DFT results

monoclinic ZrTiPt10 [C2/m] by SevenNet-l3i5 (machine-learned potential) -> mean atomic volume 16 Å³/atom
monoclinic InAl3P2SbAs [Cm], (100) in-plane biaxial strain of +2% by PET-MAD-S 1.6+D3(BJ) (machine-learned potential) -> mean atomic volume 25 Å³/atom
Ga2Al2NAs3 [Cm] by GGA-PBEsol -> mean atomic volume 19 Å³/atom
A15 V3Si [Pm-3n], +0.75% uniaxial strain along [111] by vdW-DF2 -> mean atomic volume 14 Å³/atom [experiment: unstrained V3Si (Pm-3n): volume 13.24 Å³/atom (diffraction)]
rhombohedral La2CoCrO6 [R-3] by HSE06 -> mean atomic volume 11 Å³/atom
hexagonal GeHF3 [P6_3], at 8 gigapascals by rVV10 -> mean atomic volume 10 Å³/atom
cubic MoCl3 [Pm-3m], at 1 gigapascals by GGA-PBEsol -> mean atomic volume 26 Å³/atom [experiment: MoCl3 (C2/c) at ambient pressure: volume 22.32 Å³/atom (diffraction)]
orthorhombic IrPtRh4Ni2Al8 [Imm2], -4.5% axial strain in the [001] direction by r²SCAN -> mean atomic volume 13 Å³/atom
AuCu I by TPSS -> mean atomic volume 14 Å³/atom [experiment: volume 14.39 Å³/atom (diffraction)]
monoclinic C2I4O2Pt2 [C2/c], (001) in-plane biaxial strain of -0.75% by rVV10 -> mean atomic volume 28 Å³/atom
triclinic C6H4ClNO2 [P-1], at 3 gigapascals by PET-OMat-S+D3(BJ) (machine-learned potential) -> mean atomic volume 9 Å³/atom [experiment: C6H4ClNO2 (P-1) at ambient pressure: volume 11.04 Å³/atom (90 K, diffraction)]
cubic TaPd [Pm-3m] by LDA+SOC -> mean atomic volume 16 Å³/atom
hexagonal Zr2S [P6_3/mmc], at 10 gigapascals by GFN1-xTB (tight binding) -> mean atomic volume 21 Å³/atom
orthorhombic BeSiN2 [Pna2_1] by PET-OMAD-S (machine-learned potential) -> mean atomic volume 8 Å³/atom [experiment: volume 8.36 Å³/atom (diffraction)]
tetragonal Pt9AuSn2 [P4/mmm], (001) in-plane biaxial strain of +1% by GGA-PBEsol -> mean atomic volume 16 Å³/atom
orthorhombic Ba2CoCuN2 [Pmmm] by GGA-PBEsol -> mean atomic volume 18 Å³/atom
NbTi2SSe5 [P3m1], +1% biaxial strain in the (0001) plane by r2SCAN+rVV10 -> mean atomic volume 22 Å³/atom
hexagonal MoRuCo [P6_3/mmc], +1.5% axial strain in the [1-100] direction by vdW-DF2 -> mean atomic volume 14 Å³/atom
tetragonal Pt5CuP [P4/mmm], -1.2% axial strain in the [100] direction by LDA -> mean atomic volume 14 Å³/atom
Hf5Co [Cmmm] by PET-OMat-S (machine-learned potential) -> mean atomic volume 20 Å³/atom
tetragonal La2NiAl4Ge2 [I4/mmm], (100) in-plane biaxial strain of +1.2% by r²SCAN -> mean atomic volume 20 Å³/atom
tetragonal Cr3FeCo4 [I4/mmm], (001) in-plane biaxial strain of -1.5% by GGA-PBEsol (remark: doubtful) -> mean atomic volume 10 Å³/atom
orthorhombic Ca2GeP2 [Cmc2_1] by HSE06 -> mean atomic volume 23 Å³/atom
orthorhombic YHfPt6 [Cmmm], Cmmm ordered phase by MACE-MPA-0 (machine-learned potential) -> mean atomic volume 17 Å³/atom